Calculated properties

cubic GeTe
functional: LAK
bulk elastic modulus: 43 GPa
experiment: GeTe (R3m): bulk modulus 35 GPa (synchrotron powder XRD in a diamond anvil cell)

Mn<sub>2</sub>Ge<sub>2</sub>O<sub>7</sub> (C2/m)
functional: PBE+U
largest local magnetic moment (spin contribution): 3.920 μ_B

Cs<sub>4</sub>WSeO<sub>6</sub> (P3)
functional: DFT-LDA
remark: doubtful
directional harmonic mean hole mass ⟨1/m<sub>h</sub>*⟩⁻¹: 1.272 m₀

CoRu<sub>3</sub> (P-6m2), keeping the CoCu<sub>3</sub> lattice
functional: GGA-PBE
average nearest-neighbor distance ⟨d<sub>NN</sub>⟩: 2.516 Å
average of the 12 shortest interatomic distances from the Ru site: 2.552 Å

TaVS5 (I4mm)
functional: GGA-PBEsol
volume: 30.9 Å³/atom

Ta<sub>3</sub>VS<sub>10</sub> (Cm)
functional: GGA-PBEsol
DOS within ~0.4 eV of E<sub>F</sub>: 0.394 states/eV per atom

Li2NiAlO4 (C2/m), -0.75% biaxial strain in the (001) plane
functional: GGA-PBEsol
maximum first-shell bond length around nickel: 1.960 Å
ε<sub>zz</sub> (z normal to the (001) plane): 0.450 %

Cd<sub>4</sub>SSe<sub>3</sub> (P3m1)
functional: r²SCANh
computed direct band gap: 1.694 eV

Cd<sub>2</sub>SeS, two-dimensional (2D) nanosheet
functional: HSEsol
computed E<sub>gap</sub>: 1.18 eV

Ni<sub>3</sub>Sn<sub>4</sub> (C2/m), -1% strain applied along the [001] axis
functional: GGA-PBEsol
maximum first-shell bond length around nickel: 2.733 Å
average Poisson strain: 0.335 %

ordered In0.25Ga0.25Al0.5N (P3m1), +2% equibiaxial strain in (0001)
functional: GGA-PBE
computed E<sub>gap</sub>: 1.25 eV

Hg<sub>2</sub>SeS (P-4m2), (100)-plane biaxial strain: -3.6%
functional: DFT-LDA
lowest optical-branch frequency at the BZ center (negative for an imaginary mode): 13.78 cm^-1

TeSO<sub>6</sub> (R-3), at 1.5 GPa
functional: GGA-PBEsol
a: 4.634 Å
cell parameter along the c axis: 12.24 Å
density ρ: 5.596 g/cm3
average nearest-neighbor distance ⟨d<sub>NN</sub>⟩: 1.700 Å
minimum first-shell distance around S: 1.663 Å
maximum first-shell bond length around sulfur: 1.663 Å

CuNiF<sub>4</sub> (Cmmm), +3% strain applied along the [100] axis
functional: GGA-PBE
remark: doubtful
volume: 11.9 Å³/atom

Ga<sub>5</sub>Al<sub>3</sub>N<sub>8</sub> (Cm), (001)-plane biaxial strain: -1.2%
functional: MACE-MPA-0 (machine-learned potential)
volume: 11.1 Å³/atom

CsAgF<sub>3</sub> (I4/mcm), (100)-plane biaxial strain: -3.6%
functional: rSCAN
DOS within ~0.2 eV of E<sub>F</sub>: 0.204 states/eV per atom